Simulation summary

PtGeSe (Pca2₁) by hybrid DFT (HSE06) -> calculated least direct gap 1.48 eV, calculated band gap with spin-orbit coupling 0.86 eV
ZnNdSbO (P4/nmm) by r²SCAN+rVV10 -> density 7.05 g/cm³, energy above competing phases -50 meV/atom
Ag2SiP2 (I-42d) by a search for surface states (r²SCAN) (remark: may differ on a face or cut of like energy) -> calculated reach of empty surface states into the gap 0.00 eV, calculated reach of filled surface states into the gap 0.00 eV, calculated part of the gap that surface states fill 0.00 eV
InS (indium monosulfide) (P6₃/mmc) by optB86b-vdW -> net moment 0.00 μB/atom
PdNa₂F₅ (C2/m) by r²SCAN+rVV10 -> bulk modulus 42 GPa
Al₂ZnTi (1 0 1) surface (P4/mmm) by r²SCAN+rVV10 -> surface energy 2.07 J/m2
CdCu₂GeTeS₃ (Cm) by hybrid DFT (HSE06) -> energy of formation -0.45 eV/atom
Au₅MnY₃ (R3̄) by r²SCAN+rVV10 -> volume 20.8 Å³/atom; vs experimental value: volume = 20.97 Å³/atom (293 K, diffraction)
ilmenite-type magnesium titanate by DFT (r2SCAN) -> density-of-states mass of the electrons 18.39 mₑ, density-of-states mass of the holes 15.04 mₑ, electrons' least distance to the next band, among the states near their edge 0.03 eV, electron mass in the lightest direction 4.09 mₑ, electron mass in the heaviest direction 12.62 mₑ, distance from the electrons' edge to the other spin's 0.00 eV
WGe2 (Pnma), (001) surface by DFT (r2SCAN) -> surface energy 1.88 J/m2
Hf3ZrO (R-3) by DFT (r2SCAN) -> density 11.56 g/cm³, energy above competing phases 22 meV/atom, cohesive energy 6.70 eV/atom, states at Fermi level 0.39 per eV per atom
Pt₂MnSc (Pmmm) by DFT (r2SCAN) -> density 12.50 g/cm³, energy above competing phases 26 meV/atom, cohesive energy 5.68 eV/atom, states at Fermi level 0.33 per eV per atom
Ga₂Cu₃Mn₃ (R3m) by DFT (r2SCAN) -> shear modulus 31 GPa, Young's modulus 85 GPa
Ir₂Hf₃Y (Pmc2₁) by DFT (r2SCAN) -> net moment 0.00 μB/atom
spinel magnesium indium selenide by hybrid DFT (HSE06) -> calculated band gap 1.84 eV
BaB4Se7 (Pmn21), (010) surface by DFT (r2SCAN) -> ionization energy 4.78 eV
RhLa₂Ge₃ (P6/mmm) by DFT (r2SCAN) -> calculated band gap 0.00 eV
Ti2Ge3Si (C2221), interstitial Ar by DFT (r2SCAN) (remark: with one Ge atom pushed out of its site) -> volume that one added Ar atom takes up 40.7 Å³
anti-Th3P4-type Y₄Sb₃ by DFT (r2SCAN) -> shear modulus 34 GPa, Young's modulus 88 GPa
CuPdCa₃ (P2₁/m) by r²SCAN+rVV10 -> volume 25.5 Å³/atom
Ni₆ScGe₄ (101̄1) surface (R3̄m) by DFT (r2SCAN) -> work function 3.93 eV
ScZrMnNi3 (R3m), (11-23) surface by DFT (r2SCAN) -> surface energy 1.98 J/m2
LiLaSe2 (P21/c) by DFT (r2SCAN) -> energy of formation -2.00 eV/atom
Ta₂MgN₄ (Cmcm) by DFT (r2SCAN) -> energy of formation -1.21 eV/atom
TiTm₂O₅ (Pnma) by hybrid DFT (HSE06) (remark: 4f levels left out) -> calculated least direct gap 5.30 eV
half-Heusler SnPdTi by DFT (r2SCAN) -> shear modulus 53 GPa, Young's modulus 141 GPa
YbSr₁₁Ba₂₄O₃₆ (Pmmm), non-spin-polarized by r²SCAN0 -> energy of formation -2.80 eV/atom
CdNaGeAs₂ (P1̄) by DD-r²SCANH with spin-orbit coupling -> excess of the least direct gap over the band gap by DD-r2SCANH 0.14 eV
Rb2Zn3SiAs4 (C222) by r²SCAN+rVV10 -> volume 23.8 Å³/atom
MnBa₂₄Si₇O₄₀ (1 0 1) surface (I4̄m2) by DFT (r2SCAN) -> surface energy 0.98 J/m2
WTe₈Se₇O₃₂ (P1) by DFT (r2SCAN) -> energy of formation -0.96 eV/atom
Cu3VSe3S (R3m), (10-11) surface by DFT (r2SCAN) -> surface energy 0.51 J/m2